orthorhombic SnGeO4 [Cmmm], temperature: 900, phases: crystal | r2SCAN+rVV10 | DFT-MD volume of the crystalline solid at 900 K 10.81 Å^3/atom
monoclinic LaAgTe2(100) [P2/m] | r2SCAN+rVV10 | E_surf 0.29 J/m²
rhombohedral CdAlSbTe [R3m] | r²SCAN | theoretical density 5.03 g cm⁻³ | E_compound − E_competing phases 18 meV/atom | cohesive energy per atom 2.77 eV/atom
orthorhombic YCrB4 [Pbam] | GGA-PBEsol | cell volume per atom 9.5 Å^3/atom; vs expt.: volume = 9.87 Å³/atom (diffraction)
tetragonal Cu4Ge [I4/m], nickel in an interstitial position (Ni_i) | r²SCAN (remark: with the framework broken) | binding energy Eb of one inserted Ni atom -1.83 eV
tetragonal AgHg2GaS4 [I-42m] | DD-r2SCANH with spin-orbit coupling | computed bandgap 1.24 eV
X1-Sm2SiO5 | r²SCAN | bulk modulus B 129 GPa
Hf2N2S [Immm] | r²SCAN | formation energy from the elements -1.95 eV/atom
Bi4In4O15(OH) [Pm], no spin | r²SCAN | theoretical density 7.88 g cm⁻³ | cohesive energy per atom 3.96 eV/atom | density of states at the Fermi level 0.07 per eV per atom
rhombohedral Cu24Ta8Se31S [R3m] | r2SCANh | formation energy from the elements -0.66 eV/atom
Ti4GeN2 [Cmcm], (001) surface, sites: 1 | RPA, on RPBE's structures | RPA adsorption energy of H -1.28 eV
V2Mo2C3 [C2/m], dilute Ag solute | r²SCAN | enthalpy of solution of Ag substituting for Mo 2.88 eV | solution energy of Ag on the Mo site at saturation 2.88 eV | Ag_Mo defect relaxation volume ΔV_rel 3.2 Å³